Q: What does r2SCAN give for Au$_{2}$ZnGa$_{2}$ (P6$_{3}$/mmc, No. 194)?
A: The field gradient Vzz (Zn) is 2.88 ×10²¹ V/m², the field gradient's asymmetry (Zn) is 0.00, the quadrupole coupling size (Zn) is 8.48 MHz, the highest NQR line (Zn) is 2.55 MHz, the field gradient Vzz (Ga) is -1.92 ×10²¹ V/m² and the field gradient's asymmetry (Ga) is 0.00.

Q: What does r²SCAN with spin–orbit coupling give for BaPdTeO6 (P312)?
A: The valence spin splitting is 100 meV and the conduction spin splitting is 10 meV.

Q: What does r²SCAN+U give for AlCrF6 (P-31c)?
A: The electrons per atom (filled shells, Al 3p) is 0.5, the band centre from the valence band top (filled shells, Al 3p) is -5.03 eV, the electrons per atom (filled shells, Cr 3d) is 3.8, the band centre from the valence band top (filled shells, Cr 3d) is -1.91 eV, the electrons per atom (filled shells, F 2p) is 5.6 and the band centre from the valence band top (filled shells, F 2p) is -3.55 eV.

Q: What does r²SCAN+rVV10 give for CsTlRuO$_{4}$ (I$\bar{4}$, No. 82)?
A: The formation energy is -1.1 eV/atom.

Task: estimate the r2SCAN result for Sc$_{3}$GaO (Cmcm, No. 63).
Answer: permittivity at 633 nm (ε1) 3.1 and permittivity at 633 nm (ε2) 13

Q: What does r2SCAN give for NiIrTe$_{6}$ (R$\bar{3}$, No. 148)?
A: The electrons per atom (filled shells, Te 5p) is 4.1 and the band centre from the Fermi level (filled shells, Te 5p) is -3.52 eV.

Q: What does r2SCAN give for Rb$_{2}$K$_{2}$PdO$_{4}$ (C2/m, No. 12)?
A: The electron mass (at 12° from the normal to the bc plane) is 12 m_e, the electron mass (along b) is 23 m_e and the electron mass (at 12° from c) is 27 m_e.

Q: What does r2SCAN give for Sr2CdRhO6 (P21/c)?
A: The distance to the next valence band of its spin is 0.00 eV.

Task: estimate the r²SCAN with spin–orbit coupling result for Zr$_{3}$SnO$_{8}$ (I$\bar{4}$2m, No. 121).
Answer: valence spin splitting 0.00 meV and conduction spin splitting 0.00 meV

Task: estimate the r2SCAN result for molybdic anhydride (Cmcm, No. 63).
Answer: volume 14 Å³/atom
Measurements on MoO3 (Pnma) find a volume of 12.69 Å³/atom (diffraction).

Q: What does r2SCAN give for La$_{3}$Zn$_{3}$Al (C2/m, No. 12)?
A: The field gradient Vzz (Al) is -0.50 ×10²¹ V/m², the field gradient's asymmetry (Al) is 0.90, the quadrupole coupling size (Al) is 1.76 MHz and the highest NQR line (Al) is 0.473 MHz.

Q: What does r2SCAN give for Sr$_{4}$IrAu (P4/mmm, No. 123)?
A: The elastic constant (C11) is 54.6 GPa, the elastic constant (C12) is 38.5 GPa, the elastic constant (C13) is 12.9 GPa, the elastic constant (C33) is 75.9 GPa, the elastic constant (C44) is 6.7 GPa and the elastic constant (C66) is 33.3 GPa.